r2SCAN predicts that a ferroelectric orthorhombic ZrO2(1 1 0) slab (2 O termination above O, from the bulk band edges) has an electron affinity (EA) of 1.79 eV. Experiment gives ZrO2 (phase not stated) an electron affinity of 2.5 eV.
HSE06 predicts that a 21R-SiC(11-20) slab (SiC termination above SiC, from the bulk band edges) has an electron affinity (EA) of 3.77 eV. Experimentally, SiC (6H, P63mc) has an electron affinity of 3.8 eV.
r2SCAN predicts that the (011) surface of YB3O6 [Ibam] (ending in O over O and B, from the bulk band edges) has an electron affinity (EA) of 2.35 eV.
HSE06 predicts that a monoclinic HfSi2O6(1 1 0) slab [C2/c, no. 15] (O termination above HfO, from the bulk band edges) has an electron affinity (EA) of 0.81 eV.
r2SCAN+U predicts that a monoclinic CeNbO4(0 1 0) slab [C2/c, no. 15] (2 O termination above Ce, from the bulk band edges) has an electron affinity (EA) of 3.17 eV.
r2SCAN+U gives a monoclinic Sr2Mn2SnO8(3 1 -1) slab [C2/m, no. 12] (2 O termination above Mn, from the bulk band edges) an electron affinity (EA) of 3.75 eV.
r2SCAN predicts that the (11-4) surface of Cu10Hg3Zn2Sn5S20 [C2] (ending in Cu10S10 over Hg3Zn2Sn5S10, from the bulk band edges) has an electron affinity (EA) of 5.47 eV.
HSE06 predicts that a tetragonal Rb2CoF4(1 0 0) slab [I4/mmm, no. 139] (Rb2CoF4 termination above Rb2CoF4, from the bulk band edges) has an electron affinity (EA) of 0.32 eV.
r2SCAN+rVV10 gives an orthorhombic Ca2YGaTe5(1 0 0) slab [Cmc21, no. 36] (Ca2YGaTe5 termination above Ca2YGaTe5, from the bulk band edges) an electron affinity (EA) of 4.16 eV.
r2SCAN gives a hexagonal LaInO3(11-20) slab [P63cm, no. 185] (InO2 termination above La2O2, from the bulk band edges) an electron affinity (EA) of 3.18 eV.
r2SCAN gives a trigonal BiHfSbO6(10-10) slab [P-31c, no. 163] (Sb (out of HfSb) termination above half a layer of O, half a layer of O, Hf (out of HfSb) and Bi2O4, from the bulk band edges) an electron affinity (EA) of 3.15 eV.
r2SCAN predicts that an orthorhombic AgCrF7(0 1 0) slab [Pnma, no. 62] (2 F termination above AgCrF3, from the bulk band edges) has an electron affinity (EA) of 7.63 eV.
r2SCAN+rVV10 predicts that a monoclinic InSe(0 0 1) slab (Se termination above In, from the bulk band edges) has an electron affinity (EA) of 4.24 eV. Experimentally, InSe (layered, R3m) has an electron affinity of 4.45 eV (few layers).
r2SCAN predicts that a cubic CuCo4GaS8(1 0 0) slab [F-43m, no. 216] (half a layer of Cu termination above 2 S, from the bulk band edges) has an electron affinity (EA) of 4.75 eV.
HSE06 predicts that a monoclinic AgAlTeS(1 1 -1) slab [Cc, no. 9] (Te termination above Al, from the bulk band edges) has an electron affinity (EA) of 3.69 eV.
r2SCAN+U predicts that a rutile CoF2(1 0 1) slab (F termination above Co, from the bulk band edges) has an electron affinity (EA) of 3.37 eV.